compound & symmetry & system & experiment & functional & result \\
\hline
C$_2$SiV$_2$W & P6$_3$/mmc & - & - & DFT (LDA) & DOS within ~0.4 eV of E$_F$ 0.731 states/eV per atom \\
Bi$_2$O$_7$Si$_2$ & C2/m & at p = 12 GPa & - & SevenNet-l3i5 (machine-learned potential) & mean atomic volume 12.4 A^3/atom \\
Ba$_4$Cl$_5$Sb & Immm & - & - & vdW-DF-C09 & mean atomic volume 36.4 A^3/atom \\
Ba$_4$S$_8$SiSn & Pm & - & - & DFT (r2SCAN) & lowest q = 0 optical phonon frequency ν$_{opt}$ (minus sign if imaginary) 36.97 cm^-1; orientationally averaged electronic relative permittivity ε$_r$,∞ 4.494; long-wavelength index of refraction (isotropic average) 2.120 \\
AlAsGaSb & P3m1 & at p = 8 GPa & - & DFT-PBEsol & lowest q = 0 optical phonon frequency ν$_{opt}$ (minus sign if imaginary) 28.40 cm^-1; lattice thermal conductivity (κ$_{xx}$ + κ$_{yy}$ + κ$_{zz}$)/3 at room temperature 12.71 W/m-K; phonon thermal conductivity perpendicular to the c-axis at room temperature 13.80 W/m-K; c-axis phonon thermal conductivity κ$_{ph}$ at room temperature 10.51 W/m-K; mean κ$_{lat}$ of the monoisotopic crystal at room temperature 12.79 W/m-K \\
SSn & P3m1 & +1.5% equibiaxial strain in (0001) & unstrained SSn (orthorhombic layered, Pnma): smallest direct gap 1.33 eV (single crystal, 300 K, spectroscopic ellipsometry) & hybrid DFT (HSE06) & calculated direct gap E$_g$,dir 1.630 eV \\
Lu$_2$O$_4$Sr & Fd-3m & - & - & PET-OMat-S+D3(BJ) (machine-learned potential) & mean atomic volume 15.6 A^3/atom \\
orthorhombic BF$_4$Na & - & - & formation enthalpy -1844 kJ/mol, or -3.185 eV/atom & r²SCAN+D3(BJ)-ATM & ΔH$_f$ -3.19 eV atom⁻¹ \\
ScAuO3 & Cmmm & - & - & DFT (LDA) & electron effective mass 3.54 m₀ \\
AgBC$_4$N$_4$ & P-43m & - & - & RS-DDH & calculated VBM–CBM gap 8.06 eV \\
AgAuCs$_6$O$_2$ & P-6m2 & - & - & DFT-PBEsol & mean atomic volume 37.0 A^3/atom \\
ScZn2Al & P4/mmm & on the lattice of ScZn2Ga & - & DFT (r2SCAN) & average nearest-neighbor distance 2.830 angstrom; mean bond length between the Al site and its 12 nearest neighbours 2.854 angstrom \\
HfInPd & P6$_3$/mmc & - & - & MACE-MPA-0 (machine-learned potential) & mean atomic volume 19.0 A^3/atom \\
RbHgBiBr3Cl3 & P1 & - & - & DFT-PBEsol & v$_t$ (polycrystal) 0.916 km s⁻¹; Debye characteristic temperature from elastic data 92.76 K \\
O$_4$SnSr$_2$ & P2$_1$/m & - & - & DFT (r2SCAN) & lowest q = 0 optical phonon frequency ν$_{opt}$ (minus sign if imaginary) -60.78 cm^-1; orientationally averaged electronic relative permittivity ε$_r$,∞ 3.201; long-wavelength index of refraction (isotropic average) 1.789 \\
Lu$_3$MgO & Pmmm & - & - & hybrid DFT (HSE06) & calculated VBM–CBM gap 0.00 eV \\